Calculated properties

| Compound | Space group | Theory | Volume per atom [A^3/atom] | experiment |
|---|---|---|---|---|
| InZn2Sn | Fm-3m | HSE06 | 22 | - |
| AuCu | No. 198 | PET-MAD-S 1.6 (machine-learned potential) | 15 | AuCu (P4/mmm): volume = 14.39 Å³/atom (diffraction) |